{"compound": "Th2N2Se", "space_group": "No. 139", "system": "neutral thorium-site vacancy, 25-atom supercell, referenced to the pure elements", "method": "r2SCAN", "formation enthalpy [eV]": 12.81}
{"compound": "CuP2", "space_group": "No. 14", "method": "PBEsol", "lattice parameter along the a axis [angstrom]": 5.742, "cell length b [angstrom]": 4.764, "c-axis length [angstrom]": 7.437, "mass density [g/cc]": 4.444, "mean nearest-neighbor separation [angstrom]": 2.210, "conventional-cell β [degrees]": 112.8, "experiment": "a = 5.8, b = 4.806, c = 7.526 Å (X-ray diffraction, on the paper's own axes), density = 4.2 g/cm³ (CuP2 type, 298 K)"}
{"compound": "InGaNAs", "system": "(11-20) film, about 7 Å thick (on the ordered crystal's own axes), with P for the outermost As", "method": "LDA", "VBM depth below vacuum [eV]": 4.85}
{"compound": "BiMoN3", "space_group": "No. 99", "system": "2D slab, layer count 1", "method": "LDA", "remark": "doubtful", "CBM depth below vacuum [eV]": 8.36}
{"compound": "AlN (11-20) surface", "system": "d_slab = 9.4 Å", "method": "PBEsol", "specific surface energy [J m⁻²]": 2.43}
{"compound": "CdHgSeTe", "space_group": "R3m", "method": "MACE-MPA-0+D3(BJ) (machine-learned potential)", "average volume per atom [Å³ per atom]": 32.1}
{"compound": "Sb4SeTe5", "space_group": "No. 8", "system": "silicon atom occupying an antimony lattice site (site 3 of 4), dopant: Si, 12.5%", "method": "r2SCAN", "computed largest spacing between adjacent energy levels near the Fermi level [eV]": 0.451, "computed E_LUMO − E_HOMO [eV]": 0.000}
{"compound": "MoAs2", "space_group": "I4/mmm", "system": "neutral H interstitial, 27-atom cell, As-rich", "method": "PBE+D3(BJ)", "formation enthalpy [eV]": 2.43}
{"compound": "Al5P3As2", "space_group": "No. 160", "method": "PBE", "computed largest spacing between adjacent energy levels near the Fermi level [eV]": 1.397, "computed E_LUMO − E_HOMO [eV]": 1.397}
{"compound": "GaFeO3", "space_group": "No. 155", "system": "indium atom occupying a gallium lattice site, 1 in every 8 substituted", "method": "PBEsol+U", "remark": "not the ground state", "net μ_spin per cell [Bohr magnetons]": 40, "max. atomic spin moment ms [Bohr magnetons]": 4.245}
{"compound": "Ta2O5", "space_group": "Pmmn", "system": "(010) surface, 19.5 Å film", "method": "PBEsol", "computed bandgap [eV]": 0.87, "experiment": "bulk Ta2O5 (phase not stated): band gap = 4.2 eV (300 K)"}
{"compound": "Ca2Sb", "space_group": "No. 139", "method": "PET-OMat-S (machine-learned potential)", "average volume per atom [Å³ per atom]": 32.0, "experiment": "Ca2Sb (I4mm): volume = 30.04 Å³/atom (diffraction)"}
{"compound": "chalcopyrite MgSiP2", "space_group": "No. 122", "method": "r2SCAN+rVV10", "ΔEf [eV atom⁻¹]": -0.52}
{"compound": "4H-SnS2", "space_group": "No. 186", "system": "2D slab, layer count 1", "method": "PBE+D3(BJ)", "energy of cleavage [J m⁻²]": 0.31}
{"compound": "WRe2", "space_group": "P-3m1", "method": "PBEsol", "DOS within ~0.4 eV of EF [states/eV per atom]": 0.861}
{"compound": "Hg2SSe (11-20) surface", "space_group": "No. 156", "system": "d_slab = 4.3 Å", "method": "HSEsol", "CBM depth below vacuum [eV]": 3.84}
{"compound": "In2GaAlN4", "space_group": "R3m", "system": "(11-20) surface, 8.3 Å film", "method": "PBE", "VBM depth below vacuum [eV]": 5.14}
{"compound": "ScAlO3", "space_group": "No. 161", "system": "neutral aluminum-site vacancy, calculated in a cell of 40 atoms", "method": "PBE", "net μ_spin per cell [Bohr magnetons]": 3, "max. atomic spin moment ms [Bohr magnetons]": 0.450}
{"compound": "CaZn2Sb2", "space_group": "No. 164", "method": "PBE", "ΔEf [eV atom⁻¹]": -0.45}
{"compound": "luzonite AlGa3As4", "space_group": "No. 215", "method": "PBEsol", "isotropic shear modulus μ (Hill approximation) [GPa]": 41.98, "isotropic Young's modulus in the Voigt–Reuss–Hill (VRH) scheme [GPa]": 105.0, "energy of mixing ΔE_mix (reference states: GaAs and AlAs, both in space group F-43m) [meV atom⁻¹]": 3.279, "Poisson's ratio (Voigt–Reuss–Hill average)": 0.251, "empirically estimated Vickers hardness [GPa]": 6.339, "longitudinal wave velocity of the polycrystalline aggregate [km s⁻¹]": 5.080}
{"compound": "SnSb2Te4", "system": "2D slab", "method": "WC", "VBM depth below vacuum [eV]": 4.97}
{"compound": "Cu5Zn (10-10) surface", "space_group": "No. 164", "system": "d_slab = 6.6 Å", "method": "PBEsol", "mean nearest-neighbor separation [angstrom]": 2.470, "slab thickness d between the centres of the outermost atoms [angstrom]": 5.606, "shortest interatomic distance d_min [angstrom]": 2.439}
{"compound": "WMoSi4 (100) surface", "space_group": "No. 65", "system": "d_slab = 11.2 Å", "method": "PBEsol", "WF [eV]": 4.57}
{"compound": "Cd5In3", "space_group": "No. 156", "method": "PBEsol", "DOS within ~0.4 eV of EF [states/eV per atom]": 0.386}